Computed values

According to vdW-DF3-opt2, Al₆P₂AsSb₃ [No. 156] (-3% biaxial strain in the (11-20) plane) has a mean atomic volume of 24.4 Å³/atom.
According to r2SCAN+SOC, trivanadium silicide [No. 123] has a density of states within about 0.2 eV of the Fermi energy of 0.858 states/eV per atom and an average vF of 2.464 10⁵ m/s.
At the TM level, MgAg₂GeS₄ [No. 121] shows an effective mass of electrons of 0.20 mₑ.
According to HSE06 hybrid DFT, In₄AlPAs₄ [No. 160] (-2% uniaxial strain along [11-20]) has a cell parameter along the c axis of 52.01 Å, a mass density of 5.120 g/cm³, a ⟨dNN⟩ of 2.551 Å, a shortest Al–neighbor distance in the first coordination shell of 2.453 Å, a first-shell Al bond distance (max.) of 2.549 Å and a mean transverse strain ε_trans of 0.518 %.
At the PET-OMAD-S (machine-learned potential) level, zinc-blende BP [F-43m] shows a mean atomic volume of 11.5 Å³/atom. Experiment gives BP (F-43m) a volume of 11.68 Å³/atom (diffraction).
At the GGA-PBEsol level, ordered Sn₀.₅Ge₂.₅C [No. 35] shows a first-shell Ge bond distance (max.) of 2.527 Å.
According to r2SCAN meta-GGA, AlSe [Fm-3m] (remark: without LO-TO splitting) has a highest Γ-point phonon frequency of 112 cm^-1.
According to HSE06+D3(BJ), Zr₃Se₂ [No. 139] has a density of states within about 0.4 eV of the Fermi energy of 0.339 states/eV per atom.
According to GGA-PBEsol, IrPTe [No. 198] has a total (electronic + ionic) dielectric constant of 23.8.
At the DFT-LDA level, ordered Mg₀.₄Cd₀.₆S [No. 166] shows a computed min. direct gap of 0.789 eV.
According to SevenNet-0 (machine-learned potential), Sc3Al [Pm-3m] has a formation energy of -0.28 eV per atom.
At the MACE-MPA-0 (machine-learned potential) level, TiFeCoSi [No. 216] (+1.5% biaxial strain in the (001) plane) shows a mean atomic volume of 11.6 Å³/atom.
At the PET-OMat-S (machine-learned potential) level, Hf6AuSn [Pm-3] shows a formation energy of -0.27 eV per atom.
According to SevenNet-l3i5 (machine-learned potential), Li₄Si₂SeS₅ [No. 1] has a formation energy of -1.02 eV per atom.
According to GGA-PBEsol, TiMoGeC₃ [No. 156] (on the lattice of TiMoSiC3) has a computed energy gap of 0.00 eV.
According to GGA-PBEsol, Ag₃Mg₂BiO₆ [No. 12] has a Voigt–Reuss–Hill shear modulus of 35.54 GPa, a Hill-averaged Young's modulus of 96.16 GPa, a VRH Poisson's ratio of 0.353, a longitudinal wave velocity of the polycrystalline aggregate of 4.742 km/s and a transverse elastic wave velocity in the polycrystal of 2.260 km/s.